DFT-r2SCAN gives GaInO$_2$ (space group Pbca, #61) a volume of 15 Å³/atom.

r²SCAN+rVV10 predicts that the AsTe$_3$(11-26) surface (space group R-3m, #166) has a work function of 4.9 eV.

an optimally tuned hybrid (PBE-based, with a spin-orbit correction) predicts that C6Te2F12 (space group P21/c) has a theoretical excess of the least direct gap over the band gap, by the optimally tuned hybrid of 0.02 eV.

isotropic Eliashberg theory in r²SCAN gives N$_3$Sc$_2$Ti (space group I4/mmm, #139) a superconducting temperature by isotropic Eliashberg theory in r2SCAN of 1.3 K.

DFT-r2SCAN gives Al$_2$Ru$_3$Si (space group Immm, #71) a shear modulus of 130 GPa and a Young's modulus of 332 GPa.

r²SCAN+rVV10 gives the AlS$_6$Y$_3$(131) surface (space group Cmc2$_1$, #36) a surface energy of 0.8 J/m2.

DFT-r2SCAN predicts that TaON (space group C2/m) has a bulk modulus of 240 GPa.

DFT-r2SCAN predicts that Ag$_2$MgSr (space group Pna2$_1$, #33) has a theoretical band gap of 0.0 eV.

DFT-r2SCAN gives CdNSc$_2$ (space group Cmcm, #63) a formation energy of -1.2 eV/atom.

DFT-HSE06 gives CaN$_2$Zn$_2$ (space group P-3m1, #164) a lattice thermal conductivity along a at 300 K by the Boltzmann equation in HSE06 of 10.85 W/(m K), a lattice thermal conductivity along b at 300 K by the Boltzmann equation in HSE06 of 10.85 W/(m K), a lattice thermal conductivity along c at 300 K by the Boltzmann equation in HSE06 of 8.73 W/(m K), a free path beyond which half of the heat is carried at 300 K by the Boltzmann equation in HSE06 of 40.7 nm, a mean lattice thermal conductivity with one isotope of each element at 300 K by the Boltzmann equation in HSE06 of 10.45 W/(m K) and a share of the heat-carrying phonons' scattering that is by four-phonon collisions at 300 K by the Boltzmann equation in HSE06 of 6.1 %.

DFT-r2SCAN gives Ga$_2$Se (space group P-3m1, #164) a spread of the superconducting gap over the Fermi surface in r2SCAN, with any correction for spin-orbit coupling of 24 %, a London penetration depth without defects in r2SCAN, with any correction for spin-orbit coupling of 45 nm, a coherence length without defects in r2SCAN, with any correction for spin-orbit coupling of 198 nm, a product of λ and the phonons' mean square energy in r2SCAN, with any correction for spin-orbit coupling of 110 meV², a logarithmic mean energy of the phonons that couple in r2SCAN, with any correction for spin-orbit coupling of 10.6 meV and a depairing current density without defects of 24.8 MA/cm².

DFT-r2SCAN gives LuBiO3 (space group R3c) a density of 9.41 g/cm³, an energy above competing phases of 42 meV/atom and a cohesive energy of 5.56 eV/atom.

r²SCAN+U predicts that Fe$_2$O$_7$P$_2$ (space group P2$_1$/c, #14) has a bulk modulus of 104 GPa.

r²SCAN+rVV10 gives Cs$_4$I$_6$Mg (space group Im-3m, #229) a density of 3.57 g/cm³, an energy above competing phases of 87 meV/atom and a cohesive energy of 2.81 eV/atom.

r²SCANh predicts that CuLuS$_2$ (space group P3m1, #156) has a formation energy of -1.6 eV/atom.

r²SCAN+U predicts that the (111) surface of LaMnInO5 (space group Pbam) has a surface energy of 1.3 J/m2.

r²SCAN+rVV10 predicts that CdSb$_4$Sn$_2$Zn (space group I-4, #82) has a free path beyond which half of the heat is carried at 300 K by the Boltzmann equation in r2SCAN of 200.8 nm and a share of the heat-carrying phonons' scattering that is by four-phonon collisions at 300 K by the Boltzmann equation in r2SCAN of 18.7 %.

r²SCAN+U predicts that CaO$_4$V$_2$ (space group P2$_1$/c, #14) has a largest atomic moment of 1.50 μB, a magnetisation of 0.00 T and a lead of parallel spins over the best other order of -25 meV per magnetic atom. In experiments on it, the ordered moment is 1.01 μB (monoclinic distorted CaFe2O4-type, single crystal, for V, 6 K, single-crystal neutron diffraction).

DFT-r2SCAN gives the (010) surface of Nb3C2 (space group Fddd) a work function of 3.8 eV.

r²SCAN+rVV10 gives O$_9$Ti$_3$Y$_2$ (space group Pnma, #62) a bulk modulus of 187 GPa.

DFT-r2SCAN predicts that Mo$_3$Nb$_4$Ti (space group Pmmm, #47) has a phonon-limited resistivity at 300 K of 19 μΩ cm.

DFT-r2SCAN gives the CGaHf$_2$Zr(011) surface (space group Cmcm, #63) a work function of 3.7 eV.

optB86b-vdW predicts that BiHZr (space group P-6m2, #187) has a formation energy of -0.5 eV/atom.

phonons alone in PBEsol, at 300 K predicts that La$_3$Pt$_4$ (space group R-3, #148) has a mean free path of electrons at 300 K of 4.5 nm.